Calculated properties

| compound | symmetry | system | theory | calculated VBM–CBM gap [eV] | lab value |
|---|---|---|---|---|---|
| rutile GeO2 | P42/mnm | +1% biaxial strain in the (001) plane | HSE06 | 3.08 | unstrained GeO2 (rutile, P42/mnm): band gap 4.68 eV (10 K, optical absorption) |
| cubic perovskite CsCdF3 | Pm-3m | - | GW (G0W0 from PBE) | 5.89 | - |